Computed values

1. CsCeCdSe3 [Cmcm, no. 63]: rev-vdW-DF2 net magnetic moment μ 0.17 μB/atom
2. cristobalite-type boron phosphate: PBE0 theoretical Eg 10.25 eV
3. CsCl-type LaAg: r²SCAN bulk modulus B 55 GPa [observed: bulk modulus = 48.9 GPa (270 K, from measured elastic constants)]
4. defect chalcopyrite cadmium indium telluride [I-4, no. 82], at the r2SCAN+rVV10 geometry: DD-RSH-CAM with spin-orbit coupling theoretical smallest direct band-gap energy Eg,dir 1.61 eV [observed: smallest direct gap = 1.25 eV]
5. CsSnI3 [Pnma]: B3LYP (remark: it relaxed far from the starting structure) volume 51.2 Å³/atom [observed: volume = 43.59 Å³/atom (300 K, diffraction)]
6. monoclinic germanium phosphide [C2/m, no. 12]: GGA-PBE (remark: it relaxed far from the starting structure) unit-cell edge length a 17.373 Å, unit cell dimension b 3.657 Å, lattice parameter c 10.019 Å, unit cell parameter beta 110.30 degrees [observed: a = 15.195, b = 3.634, c = 9.194 Å (single crystal, single-crystal X-ray diffraction, on the paper's own axes)]
7. Sc5Ge3 [P6_3/mcm, no. 193]: RPBE volume 20.9 Å³/atom
8. rock-salt CaS [Fm-3m]: PET-OMat, harmonic, on a structure that the potential relaxed and DFT didn't TO phonon frequency at Γ 217 cm⁻¹ [observed: zone-centre TO phonon = 229 cm⁻¹]